Computed values

Task: estimate the DFT (r2SCAN) result for Y$_{3}$InN$_{2}$ (P6$_{3}$/mmc).
Answer: mean atomic volume 19 Å³/atom

Q: What does DFT (r2SCAN) give for Hf2CSb (P63/mmc)?
A: The mean atomic volume is 17 Å³/atom.

As measured, HfMo2 (Fd-3m) has a volume of 17.93 Å³/atom (diffraction).
Task: estimate the r2SCAN+rVV10 result for C15 HfMo$_{2}$.
Answer: mean atomic volume 18 Å³/atom

Task: estimate the DFT (r2SCAN) result for Ir$_{5}$Ge$_{7}$ (I4mm).
Answer: mean atomic volume 16 Å³/atom

Q: What does DFT (r2SCAN) give for RaSr$_{2}$MgSi$_{2}$O$_{8}$ (P$\bar{3}$m1)?
A: The mean atomic volume is 13 Å³/atom.

Q: What does DFT (r2SCAN) give for Zr$_{5}$C$_{4}$O (R$\bar{3}$m)?
A: The mean atomic volume is 13 Å³/atom.

Task: estimate the DFT (r2SCAN) result for Zr$_{2}$Ni$_{2}$Pd (Immm).
Answer: mean atomic volume 16 Å³/atom

Experimentally, TiOBr (Pmmn) has a volume of 18.77 Å³/atom (diffraction).
Q: What does rev-vdW-DF2 give for TiOBr (Pmmn)?
A: The mean atomic volume is 18 Å³/atom.

Task: estimate the DFT (r2SCAN) result for Mn$_{2}$Fe$_{3}$Al$_{4}$ (I4/mmm).
Answer: mean atomic volume 13 Å³/atom

Task: estimate the r2SCAN+rVV10 result for BaAu$_{2}$SnS$_{4}$ (C222$_{1}$).
Answer: mean atomic volume 25 Å³/atom

Q: What does DFT (r2SCAN) give for Ca$_{2}$ZrF$_{8}$ (I$\bar{4}$2m)?
A: The mean atomic volume is 14 Å³/atom.

Task: estimate the DFT (r2SCAN) result for Sr3Zn2 (Cmmm).
Answer: mean atomic volume 36 Å³/atom